First-principles data

Na3AsS4 [P-421c], ion: Na, by: vacancy, directions: 3 by PBEsol (on a learned potential's structures, which DFT didn't relax again where its forces were small, with any size correction from that potential's own relaxations) -> 3D Na vacancy migration barrier 0.05 eV
MgAl2Se2S2 [R-3m], start: r²SCAN by G₀W₀@r2SCAN -> lowest direct QP gap from one-shot GW starting from r2SCAN 3.39 eV, Eg,dir − Eg (G0W0 on r2SCAN) 0.84 eV
SnS with a SnSe content of 50% and thallium doping of 10^18.6 cm⁻³, for a growth temperature of 300 °C and an anion share of 1 by VASP (PBEsol with hybrid band edges) (remark: an upper limit) -> log10 of the compensating charge concentration in cm⁻³ 12
LaYAl2O6 [P21/c] by DFT-r2SCAN -> ρ 5.93 g/cc, energy above the convex hull of competing phases 14 meV/atom, cohesive energy 6.84 eV per atom
orthorhombic BeSiN2, (100) facet by r2SCAN+rVV10 -> surface energy 2.85 J m⁻²
Si: silicon with 2 Si removed, in charge state +1, structure 0b5662 by our DFT code (PBEsol) -> energy change from the start -1.20 eV
Pt3Cu2Zn [P-3m1] by DFT-r2SCAN -> total magnetic moment per atom 0.00 μB/atom
GaAs (dopant: Zn, doping density: 10^18.06/cm³, growth: 800 °C at anion share 0.15) by our DFT code (r2SCAN) (remark: an upper limit) -> log10 of the compensating charge concentration in cm⁻³ 12
ordered MgTe0.25S0.75 [P-6m2] by r2SCAN+rVV10 -> total magnetic moment per atom 0.00 μB/atom
BaCuB2O5 [C2] by DFT-r2SCAN -> mean atomic volume 13.2 Å3/atom [expt.: volume 13.04 Å³/atom (diffraction)]
Pt/Co3/Pt1/Cu2 at −2% strain by DFT-PBEsol -> magnet + cap strain energy 2.39 J m⁻²
ErSF [P4/nmm] by DFT-r2SCAN -> mean atomic volume 15.6 Å3/atom [expt.: volume 15.94 Å³/atom (diffraction)]
Li2PtSi3 [R-3m] by DFT-r2SCAN -> total magnetic moment per atom 0.00 μB/atom
CsPbOF [P4/nmm] by r2SCAN+rVV10 -> ρ 5.57 g/cc, energy above the convex hull of competing phases 83 meV/atom, cohesive energy 3.92 eV per atom
Cd4BeTe5 [Imm2] by r2SCAN with spin-orbit coupling -> VBM spin splitting (r2SCAN) 2 meV, r2SCAN-calculated Rashba SOC parameter α of the VB edge 0.28 eV Å, fraction of the valence-band-edge spin texture along a single axis (r2SCAN) 95 %, overall proportion of VBM spin polarization along one axis from r2SCAN 92 %, r²SCAN spin-splitting energy ΔE at the CBM 0.000 meV
fergusonite SmNbO4 by DFT-r2SCAN -> mean atomic volume 13.0 Å3/atom